First-principles data

We ran HSE06 hybrid DFT on AgAuTl2Te8 (P-1, no. 2) and found that its atomic volume is 32 Å³ per atom.
We ran OFR2 on VZnGa (P6_3/mmc, no. 194) (at 3 gigapascals) and found that its DOS within ~0.2 eV of EF is 0.604 states/eV per atom, its spin polarization around the Fermi energy is 36.11 % and its largest atomic spin magnetic moment is 1.108 μB.
When PbBi2O6 (P-31m, no. 162) is calculated with PET-OMat-S (machine-learned potential), the atomic volume is 17 Å³ per atom.
When Ir4Sb4TeS3 (R3, no. 146) is calculated with DFT (PBEsol), the ε(0) is 24.
When ZrTiPd2Si4 (Pm) (+0.75% biaxial strain in the (001) plane) is calculated with DFT (PBEsol), the DOS within ~0.2 eV of EF is 0.408 states/eV per atom, the total energy per atom referenced to zero strain is 0.917 meV per atom and the average in-plane stress (tensile positive) is 1.331 GPa.
We ran LAK on CuBC4N4 (copper(I) tetracyanoborate) (P-43m, no. 215) and found that its effective mass of electrons is 2.43 mₑ.
When Ce2GeCl2 (P-3m1, no. 164) is calculated with r2SCAN+D3(BJ), the heat of formation is -1.8 eV atom⁻¹.
We ran HSE06 hybrid DFT on GeSe (germanium monoselenide) (Pmma, no. 51) and found that its calculated energy gap is 0.0 eV. Experiment gives GeSe (Pnma) a band gap of 1.0 eV (single crystal, optical absorption).
When Hg2CuTi-type Mn2CoGe (+1.2% axial strain in the [110] direction) is calculated with MACE-MPA-0 (machine-learned potential), the total energy per atom referenced to zero strain is 1.147 meV per atom and the uniaxial stress (+ tensile, − compressive) is 2.581 GPa.
When YSc3Pd8Cu4 (Immm) is calculated with PET-OMat-S (machine-learned potential), the atomic volume is 16 Å³ per atom.
We ran N12 on C2H4N2NiO4 (P2_1/c, no. 14) (remark: not the ground state; doubtful) and found that its effective mass of electrons is 8.22 mₑ.
When RhPt2Cu4Ni (I4/mmm, no. 139) (-1% biaxial strain parallel to (001)) is calculated with PBEsol+SOC, the calculated energy gap is 0.0 eV.